Within DFT (PBEsol), Zr2SrBaO6 (space group Amm2) is found to have an a-axis length of 8.318 Å, a length of lattice vector b of 5.884 Å, a lattice parameter c of 5.898 Å, a density of 5.792 g cm⁻³ and a mean nearest-neighbour (NN) spacing of 2.212 Å.
Within DFT (PBE), Fe2Zr9P4 (space group P4/mbm) is found to have an a-axis length of 12.10 Å and a lattice parameter c of 3.655 Å.
Al2YLaO6 (space group R32) (-1% uniaxial strain along [0001]) was studied in DFT (PBE), where its a-axis length equals 5.372 Å, its lattice parameter c equals 12.87 Å, its density equals 5.850 g cm⁻³, its mean nearest-neighbour (NN) spacing equals 2.001 Å, its minimum first-shell distance around La equals 2.408 Å and its longest La–X distance (X = first-shell neighbor) equals 2.408 Å.
Within rev-vdW-DF2, CdSiSbCl (space group P3m1) is found to have an a-axis length of 4.239 Å, a lattice parameter c of 14.70 Å, a density of 4.323 g cm⁻³ and a mean nearest-neighbour (NN) spacing of 2.616 Å.
Within DFT (PBEsol), SnMnCa (space group P4/nmm) (remark: not the ground state) is found to have an a-axis length of 4.450 Å, a lattice parameter c of 7.207 Å, a density of 4.974 g cm⁻³ and a mean nearest-neighbour (NN) spacing of 2.881 Å. In the lab, it shows a = 4.484, c = 7.507 Å (diffraction).
MnV11B6C2 (space group P2/m) was studied in DFT (PBE), where its a-axis length equals 5.636 Å, its length of lattice vector b equals 3.013 Å, its lattice parameter c equals 11.27 Å and its conventional unit cell angle β equals 90.00 deg.
Within PBE+D3(BJ), NbW2VS8 (space group P3m1) is found to have an a-axis length of 3.187 Å, a lattice parameter c of 23.84 Å, a density of 6.082 g cm⁻³, a mean nearest-neighbour (NN) spacing of 2.405 Å, a minimum first-shell distance around V of 2.353 Å and a longest V–X distance (X = first-shell neighbor) of 2.357 Å.
SnCoCuAg (space group F-43m) (at 10 GPa) was studied in DFT (PBEsol), where its a-axis length equals 6.043 Å, its density equals 10.51 g cm⁻³, its mean nearest-neighbour (NN) spacing equals 2.617 Å, its minimum first-shell distance around Ag equals 2.617 Å, its longest Ag–X distance (X = first-shell neighbor) equals 2.617 Å and its volume strain ε_V equals -6.073 %.